Crystal; Symmetry; Functional; Remark; Result; observed
Ba2ZnSb2; Ibam; r2SCAN+rVV10; -; volume 35.5 A^3/atom; volume 35.37 Å³/atom (200 K, diffraction)
BaGeS3; P21/c, No. 14; r2SCAN+rVV10; -; "EFG V_zz (Ba) -5.30 ×10²¹ V/m²; EFG asymmetry (Ba) 0.33; abs(C_Q) for Ba 30.3 MHz; frequency of the uppermost Ba NQR line 15.4 MHz; EFG V_zz (Ge) 8.12 ×10²¹ V/m²; EFG asymmetry (Ge) 0.77"; -
AgF5Se; Pnma, No. 62; r2SCAN+rVV10; -; volume 13.5 A^3/atom; -
GePtRh2; Cmcm, No. 63; r2SCAN; -; "local magnetic moment on Rh 0.35 μB; local magnetic moment on Pt 0.19 μB"; -
Al8ScZr3; P3m1, No. 156; r2SCAN; -; formation energy -0.58 eV per atom; -
NiS4Se3Y8; R-3m, No. 166; r2SCAN; -; "elastic shear modulus 48.3 GPa; E 121 GPa; Poisson's ratio ν 0.25; D_calc 5.23 g cm⁻³; bulk modulus of elasticity 80.6 GPa; universal elastic anisotropy (A_U) 0.87"; -
CaPtSn3; I4mm; r2SCAN; metallic, and in good metals electrons carry most of the heat; "ratio of bulk modulus to shear modulus 6.64; speed of longitudinal sound waves 3.34 km s⁻¹; transverse acoustic velocity 1.18 km s⁻¹; Debye sound velocity v_D 1.34 km s⁻¹; T_D 136 K; minimum lattice thermal conductivity 0.37 W/mK"; -
BaYMg17; R3m; r2SCAN; metallic, and in good metals electrons carry most of the heat; "ratio of bulk modulus to shear modulus 1.41; speed of longitudinal sound waves 5.67 km s⁻¹; transverse acoustic velocity 3.42 km s⁻¹; Debye sound velocity v_D 3.78 km s⁻¹; T_D 384 K; minimum lattice thermal conductivity 0.81 W/mK"; -
Ag2F6NaZn; P21/c, No. 14; r2SCAN; -; formation energy -1.99 eV per atom; -
C22H28Cd3N2O14P2; P-1, No. 2; r2SCAN+rVV10; -; volume 8.9 A^3/atom; -
Ge2MgNi2Y; P-3m1, No. 164; r2SCAN; -; "imaginary part of the dielectric constant due to interband transitions at 3 eV 8.4; imaginary part of the dielectric constant due to interband transitions at 5 eV 9.8"; -
AsSr; P-62m, No. 189; r2SCAN+rVV10; -; "arsenic 4s occupation number per atom 1.7; centre of gravity of the occupied As 4s states with respect to the top of the valence band -10.03 eV; arsenic 4p occupation number per atom 4.4; centre of gravity of the occupied As 4p states with respect to the top of the valence band -1.92 eV"; -